First-principles data

HSE06 predicts that LiBaP (P-62m) (+2.4% biaxial strain in the (0001) plane, other dimensions held) has a calculated VBM–CBM gap of 1.4 eV.
PBE+U gives the barium chromium oxide Ba2Cr2O5 (#55) a net spin moment of 0.0 μB/atom.
PBEsol predicts that ordered PbZr0.5Ti0.5O3 (#87) (ε_biax = -1% in the (110) plane) has a calculated minimum direct energy gap of 2.178 eV.
r2SCAN predicts that the aluminum niobium oxide AlNbO4 (#65) (+1% uniaxial strain parallel to [001]) has an E(ε) − E(0) of 1.223 meV/atom and a uniaxial stress (+ tensile, − compressive) of 3.902 GPa.
PBE+SOC gives diamond-cubic Ge an atomic volume of 25 Å3/atom. Experimentally, Ge (Fd-3m) has a volume of 22.63 Å³/atom (diffraction).
CHGNet 0.3.0 (machine-learned potential) gives AgSbHf2O6 (#146) a C44 of 25.38 GPa, a νH of 0.351, an isotropic aggregate VP of 4.145 km s⁻¹, a S-wave velocity of the polycrystalline material of 1.985 km s⁻¹ and a Debye temperature (elastic) of 268.1 K.
PBEsol gives TiTa2Co9 intermetallic (#123) an atomic volume of 11 Å3/atom.
PBE gives L21 GaCoFe2 a unit-cell parameter a of 5.765 Å, a ρ_calc of 8.333 g/cm^3 and an average nearest-neighbor distance of 2.496 Å. When it is measured, a = 5.767 Å (diffraction).
PET-OMat-S+D3(BJ) (machine-learned potential) predicts that Li8HfO6 (R-3) has an atomic volume of 9 Å3/atom.
LDA gives Hf2CTa (#44) (remark: doubtful: it includes the strain energy of another functional's geometry) a formation enthalpy of -0.1 eV per atom.
PBEsol predicts that ordered In0.5Ga0.5As0.5Sb0.5 (#160) (using the InGaPSb cell parameters) (remark: without LO-TO splitting) has a highest phonon wavenumber at q = 0 (without LO–TO splitting) of 257 cm-1.
BLYP predicts that Ga2NAs (#160) has a D(E) averaged from about 0.2 eV below to about 0.2 eV above EF of 0.151 states/eV per atom and an average Fermi velocity of 3.830 10⁵ m/s.
PBE predicts that Ti2Na2Sb2O (#139) (ε_biax = +1.2% in the (001) plane) has a unit-cell parameter a of 4.198 Å, a c of 16.66 Å, a ρ_calc of 4.539 g/cm^3, an average nearest-neighbor distance of 2.595 Å, a shortest bond length from Sb to its first coordination sphere of 2.908 Å and a maximum first-shell bond length around antimony of 3.586 Å. In the lab, unstrained Ti2Na2Sb2O (anti-K2NiF4 type, I4/mmm) shows a = 4.144, c = 16.561 Å.
PBEsol gives the lithium lead oxide Li8PbO6 (#148) (uniaxial ε_[0001] = +1.6%, ε⊥ = 0) an E(ε) − E(0) of 0.860 meV/atom and a uniaxial stress (+ tensile, − compressive) of 2.501 GPa.
PBE gives Mn2YGe2C (#123) (ferromagnetic (110) planes stacked antiferromagnetically) an atomic volume of 14 Å3/atom.
AM05 predicts that the cadmium manganese selenide CdMnSe2 (#6) (ε_biax = +3% in the (100) plane) has an electron effective mass m* of 0.13 m0.
PET-OMAD-S (machine-learned potential) predicts that Zr2Hf2CN3 (#44) (ε_biax = +2% in the (010) plane) has an E(ε) − E(0) of 16.06 meV/atom and a mean in-plane normal stress in the tension-positive convention of 10.40 GPa.
PET-OMat-S (machine-learned potential) gives Cs2SnI6 (Fm-3m) (remark: without LO-TO splitting) a highest phonon wavenumber at q = 0 (without LO–TO splitting) of 147 cm-1.
revTPSS gives PdPt3Ge2Si2 (#6) (4 GPa) a D(E) averaged from about 0.2 eV below to about 0.2 eV above EF of 0.252 states/eV per atom.
PBE+D3 gives GeSSe (P3m1) a bulk modulus of 36 GPa.
MACE-MPA-0 (machine-learned potential) gives ordered Mg0.25Hg0.5Zn0.25O (#47) a lowest optical phonon frequency at Γ (imaginary shown as negative) of -191.6 cm-1.
SevenNet-0 (machine-learned potential) gives the lanthanum scandium oxide LaScO3 (#156) a C11 of 148.1 GPa, a C12 of 146.8 GPa, a C13 of 52.14 GPa, a C33 of 96.00 GPa and a C44 of 42.11 GPa.
revTPSS predicts that HfZrSe2Te2 (P2/m) (+2.4% uniaxial strain along [001]) has a D(E) averaged from about 0.2 eV below to about 0.2 eV above EF of 0.138 states/eV per atom.
r2SCAN+rVV10 predicts that WMoS3Se (P3m1) has an atomic volume of 19 Å3/atom.